Crystal & Symmetry & Case & Functional & Remark & Result & expt. \\
\hline
InGaS2 & - & sheet, on the lattice of InGaSe2 & HSEsol & - & calculated minimum direct band gap 1.950 eV & - \\
ZnNiGe2 & P-3m1 & lattice fixed to that of NiZnSn2 & DFT-PBEsol & - & lowest zone-center optical phonon frequency (negative if imaginary) 46.69 cm⁻¹ & - \\
ZnCd2MgTe4 & Cm & - & optB88-vdW & - & calculated minimum direct band gap 0.985 eV & - \\
CsCl-type AlDy & - & - & DFT-PBEsol & - & N(E) within ~0.2 eV of E_F 4.841 states/eV per atom; mean magnitude of the group velocity on the Fermi surface 0.640 10⁵ m/s; spin polarisation in the vicinity of the Fermi level -91.00 %; maximum site-projected spin moment 4.729 μB & - \\
AuNa5O2S & P4/mmm & (001) in-plane biaxial strain of -2.4%, no out-of-plane cell relaxation & PET-OMAD-S (machine-learned potential) & - & strain energy per atom 6.163 meV/atom; mean in-plane stress σ_∥ (positive = tensile) -2.257 GPa & - \\
K3BiMn2O6 & Fddd & - & PBE+U & - & atomic volume 15 Å³ per atom & - \\
Pb5SSeTe3 & I4mm & +0.8% strain applied along the [001] axis & PET-MAD-S 1.6 (machine-learned potential) & - & atomic volume 33 Å³ per atom & - \\
Zn3Au & Pm-3m & - & PET-OMAD-S (machine-learned potential) & - & G_H 23.18 GPa; polycrystalline Young's modulus (Hill) 65.37 GPa; elastic constant C11 141.1 GPa; elastic constant C12 111.6 GPa; elastic constant C44 31.39 GPa & - \\
In & Im-3m & started as bcc & PET-MAD-S 1.6 (machine-learned potential) & - & atomic volume 26 Å³ per atom & In (I4/mmm): volume = 26.14 Å³/atom (diffraction) \\
PbHfSrBaO6 & F-43m & - & MACE-MPA-0 (machine-learned potential) & - & atomic volume 15 Å³ per atom & - \\
Mn2YBaO5 & P4/mmm & +1.2% strain applied along the [001] axis & DFT-PBEsol & not the ground state & N(E) within ~0.2 eV of E_F 0.277 states/eV per atom; spin polarisation in the vicinity of the Fermi level 18.68 %; maximum site-projected spin moment 3.603 μB; strain energy per atom 0.296 meV/atom; axial stress under uniaxial loading (tensile positive) 1.314 GPa & unstrained Mn2YBaO5 (P4/nmm): ordered moment = 3.91 μB (for Mn, powder neutron diffraction) \\
TiHfN2 & P4/mmm & - & DFT-PBE & - & N(E) within ~0.2 eV of E_F 0.417 states/eV per atom; mean magnitude of the group velocity on the Fermi surface 7.300 10⁵ m/s & - \\
Al2TaNbN4O2 & P1 & -2.4% uniaxial strain along [100] & HSE03 & - & calculated minimum direct band gap 3.871 eV & - \\
NbCrB7C & Pm & on the lattice of VCrB7C & DFT-PBE & - & N(E) within ~0.2 eV of E_F 0.107 states/eV per atom & - \\
TaBiCa3O7 & I4mm & external pressure of 2 GPa & PBE+D3(BJ) & - & a-axis lattice constant 3.848 Å; unit cell dimension c 25.08 Å; density 5.562 g/cc; avg. NN distance r_NN 2.096 Å; shortest center-to-vertex distance in the Ta coordination polyhedron 1.923 Å; first-shell Ta bond distance (max.) 2.069 Å & - \\
ScSbSeTe2 & - & free-standing 2D crystal & DFT-PBEsol & - & avg. NN distance r_NN 2.866 Å; thickness between the outermost atoms 6.825 Å; a-axis lattice constant 4.060 Å; average of the 6 shortest interatomic distances from the Sc site 2.832 Å & - \\